First-principles data

β-lutetium disilicate, +3% (001) biaxial strain, out-of-plane dimension fixed
functional: GGA-PBE
remark: doubtful
hole effective mass (harmonic mean over directions): 2.132 m₀
E(ε) − E(0): 22.22 meV/atom

caesium chloride (P6<sub>3</sub>/mmc, #194)
functional: GGA-PBEsol
ΔE relative to the B1 phase: 44.15 meV/atom

hexagonal lithium iodide
functional: GGA-PBE
V/N: 33.7 Å³ per atom
expt.: LiI (Fm-3m): volume = 27.00 Å³/atom (diffraction)

ordered Ga<sub>0.5</sub>In<sub>0.5</sub>CuO<sub>2</sub> (P-3m1, #164)
functional: GW (G0W0 from PBE)
theoretical direct band gap: 2.027 eV